{"formula": "CoMnO4H", "sg": "#6", "xc": "r²SCAN", "ρ_calc [g/cm3]": 5.40, "energy relative to the most stable decomposition products [meV per atom]": 31, "cohesive energy of the solid [eV per atom]": 4.63}
{"formula": "NaPN2", "sg": "R-3m", "xc": "r²SCAN", "ρ_calc [g/cm3]": 3.81, "energy relative to the most stable decomposition products [meV per atom]": 462, "cohesive energy of the solid [eV per atom]": 3.85}
{"formula": "thallium aluminum telluride (TlAl3Te6)", "sg": "#6", "xc": "r²SCAN", "mean atomic volume [Å3/atom]": 45.5}
{"formula": "BaMgO4H4", "sg": "#129", "xc": "r²SCAN", "magnetization M [μB/atom]": 0.00}
{"formula": "intermetallic ScNi2BeZn2", "sg": "#191", "xc": "r²SCAN", "G [GPa]": 46, "Young's modulus of elasticity [GPa]": 122}
{"formula": "Cs3Sb2Cl9", "sg": "R3m", "xc": "an optimally tuned hybrid with spin-orbit coupling", "calculated band gap Eg [eV]": 4.47, "observed": "Cs3Sb2Cl9 (α): band gap 3.0 eV"}
{"formula": "RhSb3", "sg": "Im-3", "xc": "r2SCAN+rVV10", "formation energy [eV per atom]": -0.44, "observed": "formation enthalpy -135.2 kJ/mol (powder, high-temperature direct synthesis calorimetry)"}
{"formula": "Ti2OS", "sg": "#194", "xc": "PBE", "formation energy [eV per atom]": -1.78}
{"formula": "iron aluminum oxide (FeAl3O6)", "sg": "#146", "xc": "HSE06", "calculated minimum direct energy gap [eV]": 4.05, "ρ_calc [g/cm3]": 4.36}
{"formula": "lead bismuth oxyiodide (PbBiO2I)", "sg": "#123", "xc": "r2SCAN+rVV10", "magnetization M [μB/atom]": 0.00}
{"formula": "Rb2VO6As", "sg": "#4", "xc": "r²SCAN", "ρ_calc [g/cm3]": 3.32, "cohesive energy of the solid [eV per atom]": 4.70}
{"formula": "BiSrO2Br", "sg": "#107", "xc": "optB86b-vdW", "magnetization M [μB/atom]": 0.00}
{"formula": "rubidium thallium chloride (RbTlCl4)", "sg": "#88", "xc": "r2SCAN+rVV10", "ρ_calc [g/cm3]": 3.76, "energy relative to the most stable decomposition products [meV per atom]": 16, "cohesive energy of the solid [eV per atom]": 2.83}
{"formula": "LiTiF4", "sg": "I41md", "xc": "HSE06", "calculated minimum direct energy gap [eV]": 2.96}
{"formula": "hafnium vanadium nitride (Hf2VN3)", "sg": "#12", "xc": "r²SCAN", "maximum local magnetic moment [μ_B]": 1.82, "magnetic polarization J [T]": 0.35, "modulus of the electron spin polarization P(EF) [%]": 95, "energy by which FM order is favored over the best competing order [meV per magnetic atom]": 53}
{"formula": "lutetium aluminum carbide (LuAl3C3)", "sg": "#194", "xc": "r2SCAN+D3", "formation energy [eV per atom]": -0.49}
{"formula": "lead cadmium oxide (PbCdO2)", "sg": "#152", "xc": "HSE06", "calculated minimum direct energy gap [eV]": 2.44}
{"formula": "V3CN", "sg": "Fddd", "xc": "r²SCAN", "calculated band gap Eg [eV]": 0.00}
{"formula": "rubidium manganese arsenide (RbMn4As3)", "sg": "#123", "xc": "PBE", "maximum local magnetic moment [μ_B]": 3.41, "magnetic polarization J [T]": 0.00, "modulus of the electron spin polarization P(EF) [%]": 0.0, "energy by which FM order is favored over the best competing order [meV per magnetic atom]": -99}
{"formula": "LiCo2P3O10", "sg": "P21/m", "xc": "r2SCAN+U", "V_avg for complete Li removal [V]": 4.91}
{"formula": "Cu2CoO3", "sg": "C2/m", "xc": "r2SCAN+U", "calculated minimum direct energy gap [eV]": 0.75, "observed": "Cu2CoO3 (Pmmn): band gap 1.34 eV (nanostructure, diffuse reflectance)"}
{"formula": "rubidium molybdenum ruthenium arsenide (Rb2MoRu3As4)", "sg": "#21", "xc": "r²SCAN", "maximum local magnetic moment [μ_B]": 0.65, "magnetic polarization J [T]": 0.08, "modulus of the electron spin polarization P(EF) [%]": 5, "energy by which FM order is favored over the best competing order [meV per magnetic atom]": 1}
{"formula": "rubidium lutetium fluoride (RbLu2F7)", "sg": "#15", "xc": "r²SCAN", "formation energy [eV per atom]": -4.10}
{"formula": "titanium vanadium oxide (TiVO2)", "sg": "#166", "xc": "r²SCAN", "formation energy [eV per atom]": -2.35}